Formula  Space group  Method  Remark  Result  measured
NbW₃S₅Te₃  Cm, No. 8  PBE+D3(BJ)  doubtful  N(E) within ~0.4 eV of EF 0.251 states/eV per atom  -
Cu2Sb-type manganese aluminum germanide  -  r²SCAN  -  N(E) within ~0.4 eV of EF 0.357 states/eV per atom; electron spin polarization in an energy window around EF 31.00 %; maximum local spin moment 2.593 μB  ordered moment 1.4 μB (powder, for Mn, neutron diffraction)